Formula & Symmetry & Case & Functional & Remark & Result & expt. \\
\hline
AlNi & Cmmm, no. 65 & - & GGA-PBEsol & - & volume per atom 13.7 Å^3/atom & AlNi (Pm-3m): volume = 11.96 Å³/atom (diffraction) \\
ordered AlP$_{0.4}$As$_{0.2}$Sb$_{0.4}$ & R3m, no. 160 & - & GGA-PBEsol & - & orientationally averaged effective hole mass (harmonic average) 0.243 m_0; G$_{Hill}$ 35.99 GPa; modulus of elasticity (Hill average) 91.59 GPa; stiffness matrix element C11 120.7 GPa; stiffness matrix element C12 41.79 GPa & - \\
AuCu$_{6}$Zn & P4/mmm, no. 123 & - & r²SCAN & - & mean density of states in a window of roughly ±0.2 eV centred on E$_{F}$ 0.251 states/eV per atom & - \\
ordered GaP$_{0.2}$Sb$_{0.8}$ & R3m, no. 160 & - & GGA-PBEsol & - & mean density of states in a window of roughly ±0.2 eV centred on E$_{F}$ 0.038 states/eV per atom; G$_{Hill}$ 32.40 GPa; modulus of elasticity (Hill average) 81.41 GPa; stiffness matrix element C11 102.1 GPa; stiffness matrix element C12 35.17 GPa; stiffness matrix element C13 28.13 GPa & - \\
CsYTe$_{2}$ & P$\bar{3}$m1, no. 164 & - & GGA-PBEsol & without LO-TO splitting & ω$_{max}$(Γ) 179 cm^-1 & - \\
Na4In2PSb & Amm2 & on the lattice of Na4Ag2PSb & PET-OMat-S (machine-learned potential) & - & frequency of the lowest Γ-point optical mode (negative values denote imaginary frequencies) 30.75 cm^-1 & - \\
SrAsH & P2$_{1}$/m, no. 11 & - & PBEsol+D3 & - & CBM effective mass 0.35 m_0 & - \\
Na$_{2}$MgZrSe$_{4}$ & P2/m, no. 10 & biaxially strained by -0.5% in the (010) plane & r²SCAN & - & largest Se–ligand distance in the first coordination shell 2.994 Å; strain component in the direction normal to (010) 0.251 % & - \\
K$_{2}$RhO$_{2}$F & P$\bar{3}$m1, no. 164 & - & BEEF-vdW & - & volume per atom 14.9 Å^3/atom & - \\
Ca4SSe3 & P4/mmm & - & HSE & - & calculated band gap E$_{g}$ 3.07 eV & - \\
TaVC$_{2}$ & Pmmn, no. 59 & - & LDA & - & calculated band gap E$_{g}$ 0.00 eV & - \\
MgPt$_{2}$Al & I4/mmm, no. 139 & constrained to the MgPt$_{2}$In lattice & r²SCAN & without LO-TO splitting & ω$_{max}$(Γ) 302 cm^-1 & - \\
In3Al2GaSb6 & P31m & +1.5% biaxial strain in the (0001) plane & LDA & - & volume per atom 31.6 Å^3/atom & - \\
Ge-III & - & biaxially strained by +3% in the (001) plane & r²SCAN & - & calculated band gap E$_{g}$ 0.33 eV & - \\
MgScNO & P4/mmm, no. 123 & +2.4% [001] uniaxial strain & r²SCAN & - & volume per atom 10.7 Å^3/atom & - \\
In2AsPSe8 & P1 & - & MVS & - & calculated min. direct gap 1.222 eV & - \\
Co$_{2}$Sn$_{3}$Pb & Fmm2, no. 42 & pressure: 2 GPa & GGA-PBEsol & - & calculated band gap E$_{g}$ 0.00 eV & - \\
Na2TlGaSe6 & Cm & - & PET-OMat-S (machine-learned potential) & - & volume per atom 29.1 Å^3/atom & - \\
In3Al2AsSb4 & R3m & at 2 GPa & LDA & - & calculated band gap E$_{g}$ 0.00 eV & - \\
LiTiPdAl & F-43m & - & PET-MAD-S 1.6+D3(BJ) (machine-learned potential) & - & B$_{0}$ 119 GPa & - \\
ordered Cu$_{2}$Sn$_{0.5}$Ge$_{0.5}$S$_{3}$ & Cm, no. 8 & - & HSE & - & ΔH$_{f}$ -0.43 eV atom⁻¹ & - \\
In$_{4}$PAsN$_{2}$ & P$\bar{4}$2m, no. 111 & - & r²SCAN & - & theoretical density 5.922 g/cc; ⟨d$_{NN}$⟩ 2.319 Å; lattice parameter a 5.510 Å; c 5.478 Å; avg. NN distance at the N site (4 neighbors) 2.248 Å & - \\
Lu2Y2GaN5 & R-3m & - & LDA & - & calculated band gap E$_{g}$ 0.29 eV & - \\
Ba4BiAs3O10 & P1 & - & r²SCAN & - & S-wave velocity of the polycrystalline material 1.811 km s⁻¹; Debye temperature Θ$_{D}$ from the average sound velocity 231.2 K & - \\
HgHfCl$_{6}$ & R$\bar{3}$, no. 148 & +3% [0001] uniaxial strain & HISS & - & calculated min. direct gap 3.936 eV & - \\
ordered In$_{0.2}$Ga$_{0.8}$P$_{0.2}$As$_{0.8}$ & R3m, no. 160 & - & PET-OMat-S (machine-learned potential) & without LO-TO splitting & ω$_{max}$(Γ) 317 cm^-1 & - \\
Mg$_{3}$Zn$_{3}$S$_{2}$Te$_{3}$Se & Cm, no. 8 & +2% [010] uniaxial strain & r²SCAN & without LO-TO splitting & ω$_{max}$(Γ) 325 cm^-1 & - \\
Pd$_{3}$Zn & Pm$\bar{3}$m, no. 221 & - & GGA-PBEsol & without LO-TO splitting & ω$_{max}$(Γ) 230 cm^-1 & - \\
ordered Sr$_{0.5}$Ca$_{0.5}$Br & R$\bar{3}$m, no. 166 & -3% [1$\bar{1}$00] uniaxial strain & r²SCAN & - & frequency of the lowest Γ-point optical mode (negative values denote imaginary frequencies) 38.88 cm^-1 & - \\
Ga$_{2}$AlPAs$_{2}$ & I$\bar{4}$m2, no. 119 & pressure: 1 GPa & SCAN+rVV10 & - & volume per atom 21.5 Å^3/atom & - \\
ordered Cd$_{0.25}$Zn$_{0.75}$S$_{0.75}$Te$_{0.25}$ & P3m1, no. 156 & +0.75% [1$\bar{1}$00] uniaxial strain & DD-r2SCANH & - & calculated min. direct gap 1.549 eV & - \\
Ca$_{2}$MgTe$_{3}$ & Cc, no. 9 & - & HSEsol & - & calculated min. direct gap 3.485 eV & - \\